zinc silicon arsenide (space group Pna21, no. 33) was studied in r2SCAN, where its mean atomic volume equals 21.5 A^3/atom.
Within PBE, Fe2O3 (space group C2) is found to have a mean atomic volume of 10.9 A^3/atom. As measured, Fe2O3 (R-3c) has a volume of 10.06 Å³/atom (diffraction).